DFT results

* CaRh3B2 (#191): the RPA on formation and cohesion (on PBEsol's orbitals) compound formation energy from RPA total energies -0.61 eV per atom, atomisation energy per atom within the random phase approximation (RPA) 5.40 eV per atom
* LaNi2P2 (P4/nmm): the RPA on formation and cohesion (on PBEsol's orbitals) compound formation energy from RPA total energies -0.99 eV per atom
* YNi2Si2 (#129): the RPA on formation and cohesion (on PBEsol's orbitals) compound formation energy from RPA total energies -0.81 eV per atom
* Cs2SeF6 (#225): the RPA on formation and cohesion (on PBEsol's orbitals) compound formation energy from RPA total energies -2.26 eV per atom, atomisation energy per atom within the random phase approximation (RPA) 3.06 eV per atom
* BaAl2S4 (#125): the RPA on formation and cohesion (on PBEsol's orbitals) compound formation energy from RPA total energies -1.76 eV per atom, atomisation energy per atom within the random phase approximation (RPA) 4.46 eV per atom
* YCu4Hg (#216): the RPA on formation and cohesion (on PBEsol's orbitals) compound formation energy from RPA total energies -0.31 eV per atom, atomisation energy per atom within the random phase approximation (RPA) 3.18 eV per atom
* LiBaAs (#194): the RPA on formation and cohesion (on PBEsol's orbitals) (remark: from grey As) compound formation energy from RPA total energies -1.15 eV per atom
* LiRuGe (Cmcm): the RPA on formation and cohesion (on PBEsol's orbitals) compound formation energy from RPA total energies -0.29 eV per atom, atomisation energy per atom within the random phase approximation (RPA) 4.17 eV per atom
* CsSrCl3 (#74): the RPA on formation and cohesion (on PBEsol's orbitals) compound formation energy from RPA total energies -2.60 eV per atom, atomisation energy per atom within the random phase approximation (RPA) 3.66 eV per atom
* ScGa (Pm-3m): the RPA on formation and cohesion (on PBEsol's orbitals) compound formation energy from RPA total energies -0.60 eV per atom, atomisation energy per atom within the random phase approximation (RPA) 3.73 eV per atom
* L12 LaTl3 (#221): the RPA on formation and cohesion (on PBEsol's orbitals) compound formation energy from RPA total energies -0.39 eV per atom; vs measured: formation enthalpy -181 kJ/mol (AuCu3 type, 298 K, calorimetry)
* CaPdH2 (#123): the RPA on formation and cohesion (on PBE's orbitals) compound formation energy from RPA total energies -0.50 eV per atom, atomisation energy per atom within the random phase approximation (RPA) 2.94 eV per atom
* palmierite-type Ba3V2O8: the RPA on formation and cohesion (on PBEsol's orbitals) compound formation energy from RPA total energies -3.02 eV per atom, atomisation energy per atom within the random phase approximation (RPA) 5.68 eV per atom
* LaPtGe (#187): the RPA on formation and cohesion (on PBEsol's orbitals) compound formation energy from RPA total energies -1.05 eV per atom
* LiSrN (#131): the RPA on formation and cohesion (on PBEsol's orbitals) compound formation energy from RPA total energies -0.56 eV per atom, atomisation energy per atom within the random phase approximation (RPA) 3.16 eV per atom
* ZrPtH (#129): the RPA on formation and cohesion (on PBE's orbitals) compound formation energy from RPA total energies -0.85 eV per atom
* Sc2PtAl3 (#166): the RPA on formation and cohesion (on PBEsol's orbitals) compound formation energy from RPA total energies -0.82 eV per atom
* ordered YSb0.5As0.5 (#166): the RPA on formation and cohesion (on PBEsol's orbitals) compound formation energy from RPA total energies -1.53 eV per atom, atomisation energy per atom within the random phase approximation (RPA) 4.92 eV per atom
* Pt2PdSi (Imma): the RPA on formation and cohesion (on PBEsol's orbitals) compound formation energy from RPA total energies -0.53 eV per atom
* CaBi2 (Cmmm): the RPA on formation and cohesion (on PBEsol's orbitals) compound formation energy from RPA total energies -0.54 eV per atom, atomisation energy per atom within the random phase approximation (RPA) 2.72 eV per atom
* MoB3 (#166): the RPA on formation and cohesion (on PBEsol's orbitals) compound formation energy from RPA total energies -0.31 eV per atom, atomisation energy per atom within the random phase approximation (RPA) 6.03 eV per atom
* Pt2ZrIn (#194): the RPA on formation and cohesion (on PBEsol's orbitals) (remark: from hcp Zr and fcc In) compound formation energy from RPA total energies -0.90 eV per atom
* Y2AlGe2 (#127): the RPA on formation and cohesion (on PBEsol's orbitals) compound formation energy from RPA total energies -0.81 eV per atom, atomisation energy per atom within the random phase approximation (RPA) 4.53 eV per atom
* CsCl-type TiRu: the RPA on formation and cohesion (on PBE's orbitals) compound formation energy from RPA total energies -0.77 eV per atom, atomisation energy per atom within the random phase approximation (RPA) 6.25 eV per atom; vs measured: formation enthalpy -154 kJ/mol, or -0.798 eV per atom (by calorimetry)